{"compound": "Zr3RhPt2In2Al", "space_group": "#38", "method": "r2SCAN", "absorptive part of the interband relative permittivity at 0.5 eV": 21, "absorptive part of the interband relative permittivity at 0.75 eV": 32, "absorptive part of the interband relative permittivity at 1 eV": 21, "absorptive part of the interband relative permittivity at 1.25 eV": 19, "absorptive part of the interband relative permittivity at 1.5 eV": 22, "absorptive part of the interband relative permittivity at 2 eV": 26}
{"compound": "TeSe", "space_group": "P1", "method": "r2SCAN+rVV10", "average atomic basin volume of tellurium from Bader analysis [Å³]": 32.3, "average atomic basin volume of selenium from Bader analysis [Å³]": 28.1}
{"compound": "V4Rh5Zn", "space_group": "#123", "method": "r2SCAN", "DOS(EF) [per eV per atom]": 0.70}
{"compound": "Y2Sc5", "space_group": "C2/m", "method": "r2SCAN", "number of electrons in occupied 4d states per Y atom": 2.3, "barycentre of the filled part of the Y 4d band referenced to the Fermi energy [eV]": -0.98, "number of electrons in occupied 3d states per Sc atom": 1.7, "barycentre of the filled part of the Sc 3d band referenced to the Fermi energy [eV]": -0.85}
{"compound": "half-Heusler HfPdSn", "method": "r2SCAN", "average volume per atom [A^3/atom]": 21.1, "expt.": "volume = 20.83 Å³/atom (diffraction)"}
{"compound": "KBi3O4Br2", "space_group": "#38", "method": "HSE06", "calculated lowest direct bandgap [eV]": 3.68, "calculated band gap with SOC [eV]": 2.83, "calculated minimum direct band gap with spin-orbit coupling [eV]": 3.29}
{"compound": "La3CBr5", "space_group": "#2", "method": "r2SCAN+rVV10", "electric field gradient Vzz at C [×10²¹ V/m²]": -2.34, "(Vxx − Vyy)/Vzz at the C site": 0.03}
{"compound": "ordered Cs0.5Na0.5FeI4", "space_group": "#147", "method": "HSE06", "calculated band gap Eg [eV]": 2.34}
{"compound": "CuInCr4S8", "space_group": "#216", "method": "r2SCAN", "mean Cr spin magnetic moment including the spin polarization it induces [μB]": 3}
{"compound": "Rb2NbF6", "space_group": "#164", "method": "r2SCAN", "Pugh's ratio B/G": 2.03, "longitudinal acoustic velocity [km s⁻¹]": 3.48, "transverse wave speed cT [km s⁻¹]": 1.90, "average acoustic velocity [km s⁻¹]": 2.12, "Debye temperature θD [K]": 246, "theoretical minimum κL [W m-1 K-1]": 0.62}
{"compound": "K2AcReN4", "space_group": "#82", "method": "r2SCAN", "number of electrons in occupied 3p states per K atom": 6.0, "band center ε_3p − E_VBM of occupied K states [eV]": -13.73, "number of electrons in occupied 6d states per Ac atom": 1.5, "band center ε_6d − E_VBM of occupied Ac states [eV]": -2.38, "number of electrons in occupied 5f states per Ac atom": 0.4, "band center ε_5f − E_VBM of occupied Ac states [eV]": -1.83}
{"compound": "Y2ScCu4Si4", "space_group": "#71", "method": "r2SCAN", "orbital-resolved DOS at EF for Y 4d (eV⁻¹ per Y atom)": 0.26, "orbital-resolved DOS at EF for Sc 3d (eV⁻¹ per Sc atom)": 0.47, "orbital-resolved DOS at EF for Cu 3d (eV⁻¹ per Cu atom)": 0.077, "orbital-resolved DOS at EF for Si 3p (eV⁻¹ per Si atom)": 0.16}
{"compound": "Zr4Ru5Al", "space_group": "#123", "method": "r2SCAN", "ρλ along the worst axis [×10⁻¹⁶ Ω m²]": 33.2}
{"compound": "HgVAsO6", "space_group": "#149", "method": "r2SCAN", "number of electrons in occupied 4p states per As atom": 1.1, "band center ε_4p − E_VBM of occupied As states [eV]": -5.84, "number of electrons in occupied 2p states per O atom": 4.9, "band center ε_2p − E_VBM of occupied O states [eV]": -3.10}
{"compound": "Pd8Sn", "space_group": "I4/mmm", "method": "r2SCAN", "nearest-neighbour Pd–Pd distance [Å]": 2.77, "first-neighbor distance r(Pd–Sn) [Å]": 2.79}
{"compound": "Ba4SrMo3O12", "space_group": "Immm", "method": "r2SCAN+U shifted to the HSE06 gap", "refractive index n along [100] at λ = 589 nm": 2.16, "refractive index along the b axis at 589 nm": 2.28, "refractive index at 589 nm for light polarized along c": 2.70}
{"compound": "Ba2(O2)F2", "space_group": "#12", "method": "r2SCAN", "O NQCC (absolute value) [MHz]": 18.4, "highest NQR transition frequency for O [MHz]": 5.51, "electric field gradient Vzz at F [×10²¹ V/m²]": 0.54, "(Vxx − Vyy)/Vzz at the F site": 0.80}
{"compound": "Zr2IrGa2", "space_group": "P4/mnc", "method": "r2SCAN", "opaque-surface solar absorptance α_sol [%]": 47, "luminous transmittance T_lum for a 10 nm thin film [%]": 21, "spectral width of the indefinite-permittivity range [eV]": 0.00, "average interband contribution to Im(ε) in the 800–2500 nm range": 27}
{"compound": "Na2CuMgBr5", "space_group": "#36", "method": "r2SCAN+rVV10", "heat of formation [eV atom⁻¹]": -1.41}
{"compound": "SrC4O4·3H2O", "space_group": "#2", "method": "r2SCAN+rVV10", "in-plane conduction-band effective mass [m_0]": 6.4, "electron effective mass for density of states calculations [m_0]": 4.3, "NC (300 K) [cm^-3]": 2.3e+20, "energy separation to the next conduction band [eV]": 0.06, "hole mass [m_0]": 8.0, "in-plane hole mass [m_0]": 8.8}
{"compound": "K4Au8Ga", "space_group": "#12", "method": "r2SCAN", "number of electrons in occupied 3p states per K atom": 6.0, "barycentre of the filled part of the K 3p band referenced to the Fermi energy [eV]": -15.06, "number of electrons in occupied 5d states per Au atom": 9.8, "barycentre of the filled part of the Au 5d band referenced to the Fermi energy [eV]": -4.30, "number of electrons in occupied 4s states per Ga atom": 1.4, "barycentre of the filled part of the Ga 4s band referenced to the Fermi energy [eV]": -6.81}
{"compound": "LaMg2Pd2Ga2", "space_group": "#166", "method": "r2SCAN", "orbital-resolved DOS at EF for La 5d (eV⁻¹ per La atom)": 0.93, "orbital-resolved DOS at EF for La 4f (eV⁻¹ per La atom)": 0.12, "orbital-resolved DOS at EF for Pd 4d (eV⁻¹ per Pd atom)": 0.18, "orbital-resolved DOS at EF for Ga 4s (eV⁻¹ per Ga atom)": 0.031, "orbital-resolved DOS at EF for Ga 4p (eV⁻¹ per Ga atom)": 0.73}
{"compound": "Ti4AgGaC2", "space_group": "#194", "method": "r2SCAN", "average volume per atom [A^3/atom]": 13.9}
{"compound": "Li2CaThCl8", "space_group": "#2", "method": "r2SCAN+rVV10", "electron effective mass me* at 6° to [01−1] [m_0]": 45}